Calculated properties

Within DFT-r2SCAN, TiPdSi2 in P4/mmm ((001) plane strained biaxially by -1%) is found to have an atomic volume of 13.9 Å³/atom.
A15 Nb3Ir was studied in DFT-PBEsol, where its atomic volume equals 16.6 Å³/atom. Measurements on it find a volume of 16.89 Å³/atom (diffraction).
Within DFT-r2SCAN, GeO2 in I4/m is found to have an atomic volume of 11.4 Å³/atom. In the lab, GeO2 (P42/mnm) shows a volume of 9.21 Å³/atom (diffraction).
HfZrLiCuSn4 in Pmm2 was studied in DFT-r2SCAN, where its atomic volume equals 20.2 Å³/atom.
Within EAM (force field), Ag in Fm-3m is found to have an atomic volume of 17.1 Å³/atom. In the lab, Ag (Fm-3m) shows a volume of 16.87 Å³/atom (diffraction).
Within DFT-PBEsol, PtCo3Ni in R3m (+1.5% uniaxial strain along [010]) is found to have an atomic volume of 11.7 Å³/atom.
Within DFT-PBEsol, orthorhombic BaSi2 in Pnma (-1.5% biaxial strain in the (010) plane) is found to have an atomic volume of 27.4 Å³/atom. Experimentally, unstrained BaSi2 (Pnma) has a volume of 29.03 Å³/atom (diffraction).
Within DFT-PBEsol, BaSiSb2O8 in C2/m is found to have an atomic volume of 14.4 Å³/atom.
Within PET-OMat-S (machine-learned potential), Y2GaAl4Si in Amm2 is found to have an atomic volume of 19.2 Å³/atom.
Ir4Co5Ni in P-6m2 was studied in DFT-PBEsol, where its atomic volume equals 12.2 Å³/atom.
HfSSe in P63mc (+1.5% uniaxial strain parallel to [1-100]) was studied in r2SCAN+rVV10, where its atomic volume equals 24.2 Å³/atom.
Within DFT-r2SCAN, Cu2NiSn in R3m is found to have an atomic volume of 13.5 Å³/atom. In experiments on Cu2NiSn (Fm-3m), the volume is 13.26 Å³/atom (diffraction).